Computed values

formula & symmetry & case & method & remark & volume [Å³ per atom] & measured \\
\hline
Sn$_{3}$SSe$_{2}$ & No. 164 & P = 4.5 GPa & MACE-MPA-0 (machine-learned potential) & - & 24.9 & - \\
TaNbSiGe & No. 25 & P = 10 GPa & GGA-PBEsol & - & 15.3 & - \\
GaInNSb & No. 25 & - & MACE-MPA-0 (machine-learned potential) & doubtful: it relaxed to a cell whose proportions differ from the given one's by over 8% & 21.5 & - \\
TiSnS3Se & P3m1 & - & PET-OMat-S+D3(BJ) (machine-learned potential) & - & 21.2 & - \\
hcp elemental silver & - & - & r²SCAN & - & 17.4 & volume 17.81 Å³/atom (diffraction) \\
Na$_{3}$SbAs$_{2}$Cl$_{2}$ & No. 42 & P = 1.5 GPa & GGA-PBEsol & - & 22.4 & - \\
Mg4InSb & R-3m & - & GGA-PBEsol & - & 25.9 & - \\
Cs2PdF6 & Fm-3m & +2% uniaxial strain along [111] & GGA-PBEsol & - & 20.1 & unstrained Cs2PdF6 (Fm-3m): volume 20.25 Å³/atom (diffraction) \\